DFT results

KLaTe2 [R-3m, #166] / HSE06 / theoretical lowest direct bandgap: 2.81 eV
CaMgGeO4 [Pnma] / HSE06 / theoretical lowest direct bandgap: 5.56 eV / theoretical Eg (with SOC): 5.56 eV
IrTe6Cl3 [R-3c] / HSE06+D3 / theoretical lowest direct bandgap: 1.99 eV / theoretical density: 6.46 g/cc / ΔE vs. competing phases: -4 meV per atom
ZrOSe [P213, #198] / r2SCAN / theoretical lowest direct bandgap: 2.97 eV
Ca2LaAgF8 [P4/mmm, #123] / HSE06 / theoretical lowest direct bandgap: 5.61 eV
LiAlTe2 [I-42d, #122] / HSE06 / theoretical lowest direct bandgap: 3.12 eV / theoretical Eg (with SOC): 2.88 eV / theoretical density: 4.00 g/cc / ΔE vs. competing phases: -54 meV per atom
Zr3WN6 [Ia-3, #206] / HSE06 / theoretical lowest direct bandgap: 1.87 eV
BaYCuS3 [Cmcm, #63] / HSE06 / theoretical lowest direct bandgap: 2.40 eV / theoretical density: 4.61 g/cc / ΔE vs. competing phases: -58 meV per atom
beta-BiNbO4 / HSE06 / theoretical lowest direct bandgap: 3.97 eV / theoretical Eg (with SOC): 3.79 eV / theoretical density: 7.34 g/cc / ΔE vs. competing phases: 10 meV per atom; vs experiment: optical gap = 3.36 eV (at an unstated temperature, by diffuse reflectance, on a polycrystal), band gap = 3.36 eV (powder, diffuse reflectance); BiNbO4 (phase not stated): density = 7.297 g/cm³ (from XRD lattice parameters)
Tl2Cu2SnTe4 [Fmm2, #42] / HSE06 / theoretical lowest direct bandgap: 0.93 eV
Ti(NO3)4 [P21/c] / HSE06 / theoretical lowest direct bandgap: 4.72 eV
AgCu2SbS4 [Pmn21] / r2SCANh / theoretical lowest direct bandgap: 0.76 eV / theoretical density: 4.83 g/cc / ΔE vs. competing phases: 5 meV per atom
GeSe2 [I-42d, #122] / HSE06 / theoretical lowest direct bandgap: 2.76 eV; vs experiment: GeSe2 (P21/c): band gap = 2.5 eV (crystalline)
Y2HfO5 [Pnma, #62] / HSE06 / theoretical lowest direct bandgap: 5.29 eV / theoretical Eg (with SOC): 5.29 eV
Y2ScN3 [C2/m, #12] / HSE06 / theoretical lowest direct bandgap: 1.62 eV
Mg2ZnS3 [Cc, #9] / HSE06 / theoretical lowest direct bandgap: 4.12 eV